Simulation summary

GaS(0001) surface (space group No. 160), top layer S, then Ga, from the bulk band edges / r2SCAN+rVV10 / E_vac − E_VBM: 5.8 eV; vs experiment: GaS (P63/mmc): ionisation energy = 6.5 eV (ultraviolet photoemission in ultrahigh vacuum)
scheelite-type AgTcO4(2 1 3) surface, top layer O, then O, AgO2 and Tc, from the bulk band edges / r²SCAN / E_vac − E_VBM: 7.3 eV
ZnNi9O10 (space group P-1), (10-1) surface, ending in 2 O (out of Ni2O2) over 2 Ni (out of Ni2O2), Ni2O2 and ZnNiO2, from the bulk band edges / HSE / E_vac − E_VBM: 7.7 eV
majindeite (Mg2Mo3O8), (10-10) face, top layer a half-occupied layer of O, then O, from the bulk band edges / HSE / E_vac − E_VBM: 7.1 eV
AgNb3O8 (space group Ibam), (110) surface, ending in O over O and 2 O, from the bulk band edges / HSE / E_vac − E_VBM: 8.4 eV
Cu6Zn3Sn3Se4S8(2 0 -1) surface (space group No. 8), top layer Cu2SeS (out of Cu6Se4S2), then Zn3Sn3S6, from the bulk band edges / HSE / E_vac − E_VBM: 5.7 eV
KBiP2S7(1 0 0) surface (space group No. 14), top layer S, then S and BiS, from the bulk band edges / HSE / E_vac − E_VBM: 7.1 eV
Dy3InS6(0 1 0) surface (space group No. 58), top layer a half-occupied layer of In, then S, from the bulk band edges / r²SCAN (remark: 4f levels left out) / E_vac − E_VBM: 6.4 eV
Sb2Se3(1 0 -1) surface (space group No. 11), top layer Se, then SbSe2, from the bulk band edges / HSE / E_vac − E_VBM: 4.8 eV; vs experiment: Sb2Se3 (orthorhombic, Pbnm setting, Pnma): ionisation energy = 5.13 eV ((100) face, XPS valence band edge and secondary electron cut-off)
YAgS2 (space group Pnma), (100) surface, ending in S over Y, from the bulk band edges / HSE / E_vac − E_VBM: 6.6 eV
VO(AsO4) (space group No. 62), (1 0 0) face, top layer O, then O2As, from the bulk band edges / r²SCAN / E_vac − E_VBM: 9.2 eV
Ba2Cu2ThS5(1 0 -1) surface (space group No. 12), top layer a half-occupied layer of Cu, then S and S, from the bulk band edges / r²SCAN / E_vac − E_VBM: 4.9 eV
Ca4GeN4(0 0 1) surface (space group No. 14), top layer Ca, then N, from the bulk band edges / HSE / E_vac − E_VBM: 2.6 eV
Zn4P6N12Te (space group I-43m), (211) surface, ending in half a plane of N over N, from the bulk band edges / r²SCAN / E_vac − E_VBM: 6.8 eV
Cd2Zn2Te3Se (space group C2), (11-1) surface, ending in Se over CdZn, from the bulk band edges / HSE / E_vac − E_VBM: 5.8 eV
Bi2Te2O5(TeO3)2(0 1 1) surface (space group No. 14), top layer O, then BiTeO, O and TeO, from the bulk band edges / HSE / E_vac − E_VBM: 6.3 eV